Simulation summary

Bi2Ga2AlSb5 in R3m was studied in r²SCAN, where its crystallographic density D_x equals 5.751 g/cm³, its average nearest-neighbor distance equals 2.734 Å, its a equals 4.367 Å, its lattice constant c equals 62.59 Å and its average distance from the Bi site to its 4 nearest neighbors equals 3.110 Å.
the calcium lead sulfide Ca2PbS3 in P-3m1 was studied in PBEsol, where its crystallographic density D_x equals 4.495 g/cm³, its average nearest-neighbor distance equals 2.846 Å, its a equals 4.040 Å, its lattice constant c equals 10.02 Å and its average distance from the Pb site to its 6 nearest neighbors equals 2.952 Å.
Within r²SCAN, MgSc2C2 in P-3m1 is found to have a crystallographic density D_x of 3.419 g/cm³, an average nearest-neighbor distance of 2.351 Å, an a of 3.951 Å, a lattice constant c of 4.966 Å and an average distance from the Sc site to its 4 nearest neighbors of 2.318 Å.
Within HSE06, BaSnP2O8 in C2/m is found to have a crystallographic density D_x of 4.295 g/cm³, an average nearest-neighbor distance of 1.673 Å, an a of 8.307 Å, a b-axis lattice constant of 5.248 Å, a lattice constant c of 7.929 Å and a lattice parameter β (conventional cell) of 93.95 deg. When BaSnP2O8 (C2/m) is measured, the density is 4.369 g/cm³ (single crystal, 298 K, X-ray density, single-crystal X-ray diffraction) and a = 8.214, b = 5.246, c = 7.894 Å (single crystal, single-crystal X-ray diffraction, on the paper's own axes).
K2PdPt2Te4 in Fmmm was studied in HSE06, where its crystallographic density D_x equals 6.255 g/cm³, its average nearest-neighbor distance equals 2.882 Å, its a equals 7.069 Å, its b-axis lattice constant equals 11.55 Å, its lattice constant c equals 14.11 Å and its average distance between Pt and its 4 nearest neighbours equals 2.623 Å.
Within r²SCAN, CuNiIn3 intermetallic in P3m1 is found to have a crystallographic density D_x of 8.495 g/cm³, an average nearest-neighbor distance of 2.633 Å, an a of 4.465 Å, a lattice constant c of 5.285 Å and an average distance from the Cu site to its 11 nearest neighbors of 2.804 Å.
Within r²SCAN, W2Mo2SiGe7 in I4mm is found to have a crystallographic density D_x of 10.22 g/cm³, an average nearest-neighbor distance of 2.651 Å, an a of 4.679 Å, a lattice constant c of 16.27 Å, an average distance between Ge and its 10 nearest neighbours of 2.712 Å and an average distance between Si and its 10 nearest neighbours of 2.692 Å.
LaZr3 intermetallic in P4/mmm was studied in r²SCAN, where its crystallographic density D_x equals 6.543 g/cm³, its average nearest-neighbor distance equals 3.191 Å, its a equals 3.240 Å, its lattice constant c equals 9.976 Å and its average distance from the La site to its 12 nearest neighbors equals 3.487 Å.
Within r²SCAN, W2RuCu intermetallic in Cmmm is found to have a crystallographic density D_x of 15.52 g/cm³, an average nearest-neighbor distance of 2.688 Å, an a of 5.376 Å, a b-axis lattice constant of 7.732 Å, a lattice constant c of 2.741 Å and an average distance from the Cu site to its 12 nearest neighbors of 2.721 Å.
Within r2SCAN+rVV10, RuOF in P3m1 is found to have a crystallographic density D_x of 6.452 g/cm³, an average nearest-neighbor distance of 2.021 Å, an a of 3.153 Å, a lattice constant c of 4.068 Å and an average distance from the O site to its 3 nearest neighbors of 1.966 Å.
Co4La2SbAs3 in Amm2 was studied in r²SCAN, where its crystallographic density D_x equals 7.920 g/cm³, its average nearest-neighbor distance equals 2.530 Å, its a equals 5.891 Å, its b-axis lattice constant equals 5.880 Å, its lattice constant c equals 10.41 Å and its average distance between As and its 4 nearest neighbours equals 2.334 Å.
Li5VO5 in C2/m was studied in HSE06, where its crystallographic density D_x equals 2.891 g/cm³, its average nearest-neighbor distance equals 1.890 Å, its a equals 9.318 Å, its b-axis lattice constant equals 3.860 Å, its lattice constant c equals 5.587 Å and its lattice parameter β (conventional cell) equals 108.8 deg.
the gallium aluminum arsenide Ga2AlAs3 in P63mc was studied in r²SCAN, where its crystallographic density D_x equals 4.748 g/cm³, its average nearest-neighbor distance equals 2.453 Å, its a equals 3.998 Å, its lattice constant c equals 19.77 Å and its average distance from the As site to its 4 nearest neighbors equals 2.456 Å.
Within r²SCAN, In3AlAs2Bi2 in Fmm2 is found to have a crystallographic density D_x of 6.173 g/cm³, an average nearest-neighbor distance of 2.634 Å, an a of 8.885 Å, a b-axis lattice constant of 8.957 Å, a lattice constant c of 12.70 Å and an average distance from the Bi site to its 4 nearest neighbors of 2.831 Å.
Within r2SCAN+D3(BJ), TaBrCl in P3m1 is found to have a crystallographic density D_x of 7.919 g/cm³, an average nearest-neighbor distance of 2.597 Å and an average distance from the Ta site to its 6 nearest neighbors of 2.614 Å.
Within r²SCAN, Ga2Al3PAs4 in R3m is found to have a crystallographic density D_x of 4.096 g/cm³, an average nearest-neighbor distance of 2.429 Å, an a of 3.983 Å, a lattice constant c of 48.78 Å and an average distance from the As site to its 4 nearest neighbors of 2.448 Å.
Pb2Ge3 in C2/m was studied in r²SCAN, where its crystallographic density D_x equals 7.054 g/cm³, its average nearest-neighbor distance equals 2.574 Å, its a equals 14.35 Å, its b-axis lattice constant equals 4.381 Å, its lattice constant c equals 10.75 Å and its lattice parameter β (conventional cell) equals 118.3 deg.
Within r²SCAN, the barium nickel bromide BaNiBr6 in R-3m is found to have a crystallographic density D_x of 4.774 g/cm³, an average nearest-neighbor distance of 2.524 Å, an a of 10.02 Å, a lattice constant c of 8.115 Å and an average distance from the Ba site to its 14 nearest neighbors of 3.635 Å.
Sc2HgIn intermetallic in Fm-3m was studied in r²SCAN, where its crystallographic density D_x equals 7.659 g/cm³, its average nearest-neighbor distance equals 3.056 Å, its a equals 7.058 Å and its average distance from the Hg site to its 8 nearest neighbors equals 3.056 Å.
elpasolite InAgCs2Cl6 was studied in r²SCAN, where its crystallographic density D_x equals 4.002 g/cm³, its average nearest-neighbor distance equals 2.793 Å, its a equals 10.52 Å and its average distance between Cs and its 12 nearest neighbours equals 3.720 Å. As measured, it has a = 10.481 Å (cubic double perovskite (elpasolite), powder XRD).
Within r²SCAN, the copper chromium oxide Cu2CrO2 in P-3m1 (remark: not the ground state) is found to have a crystallographic density D_x of 6.313 g/cm³, an average nearest-neighbor distance of 1.939 Å, an a of 2.880 Å, a lattice constant c of 7.732 Å and an average distance from the Cu site to the atoms in its nearest-neighbour shell of 1.935 Å.
BaCa3Pd intermetallic in I4mm was studied in r²SCAN, where its crystallographic density D_x equals 3.029 g/cm³, its average nearest-neighbor distance equals 2.900 Å, its a equals 5.802 Å, its lattice constant c equals 11.86 Å and its average distance from the Ca site to the atoms in its nearest-neighbour shell equals 2.884 Å.
the manganese carbide Mn2C in Pnnm was studied in r²SCAN, where its crystallographic density D_x equals 6.386 g/cm³, its average nearest-neighbor distance equals 1.970 Å, its a equals 4.606 Å, its b-axis lattice constant equals 4.713 Å, its lattice constant c equals 2.920 Å and its average distance from the Mn site to its 3 nearest neighbors equals 1.972 Å.
Within r²SCAN, Sn2CSi5 in Cmm2 is found to have a crystallographic density D_x of 3.967 g/cm³, an average nearest-neighbor distance of 2.214 Å, an a of 7.621 Å, a b-axis lattice constant of 7.765 Å, a lattice constant c of 5.516 Å and an average distance from the C site to its 4 nearest neighbors of 2.150 Å.